Computed values

crystal  symmetry  case  functional  remark  volume [Å³ per atom]  experiment
MgBaC2O6  R-3, no. 148  -  r²SCAN+D4  -  12  MgBaC2O6 (R32): volume 12.21 Å³/atom (diffraction)
Hf4N4At3Br  Fmm2, no. 42  -  rVV10  -  25  -
Zr2Si3C5  I-4m2, no. 119  -  DFT (PBEsol)  -  12  -
In2B2AsP3  Pm  -  r²SCAN-L  -  18  -
NaLaS2  R3m, no. 160  -  PET-OMAD-S (machine-learned potential)  -  25  -
Cu2AgBr4  I-4, no. 82  -  OFR2  -  26  -
Cu4CdCaO6  Pmm2, no. 25  -3% biaxial strain in the (100) plane  PET-OMAD-S (machine-learned potential)  -  11  -
ordered W0.5Mo0.5C  Amm2, no. 38  -  DFT (PBEsol)  -  10  -
Ga2InZr  I-4m2, no. 119  -  WC  -  19  -
CaGe2As2  C2/m, no. 12  -  rVV10  -  24  -
HfZrO4  Pmn21  +1.5% uniaxial strain along [100]  DFT (r2SCAN)  -  10  -
Ga3InNP2As  Pmm2, no. 25  -  HSE03  -  20  -
ordered Cd0.4Zn0.6Te  I-4m2, no. 119  -  r²SCAN+rVV10  -  31  -
Ti3GaB  Pm-3m  -  LAK  -  16  -
RuFrCl6  R-3, no. 148  -  DFT (PBEsol)  not the ground state  28  -
fluorite-type Sn2Pt  -  -1.2% biaxial strain in the (110) plane  hybrid DFT (HSE06)  -  22  unstrained Sn2Pt (Fm-3m): volume 22.19 Å³/atom (diffraction)
half-Heusler IrTiSb  -  at 2 GPa  DFT (PBEsol)  -  19  -
InSc3Sr2O8  Cm, no. 8  +2.25% biaxial strain in the (100) plane  hybrid DFT (HSE06)  -  13  -
GaBrI2  C2/m, no. 12  -  r²SCAN+D3(BJ)  -  41  -
Cu4AuZr  F-43m, no. 216  +1.6% biaxial strain in the (111) plane  AM05  -  14  -
BaPdZnIn  R3m  -  DFT (r2SCAN)  -  27  -
ordered ZnSe0.75Te0.25  Cm, no. 8  -  PET-MAD-S 1.6 (machine-learned potential)  -  24  -
B4PAsSb2  Pmm2  at 4 GPa  DFT (r2SCAN)  -  15  -
Ge2Sn4SiC  Amm2, no. 38  -1.6% uniaxial strain along [100]  hybrid DFT (HSE06)  -  25  -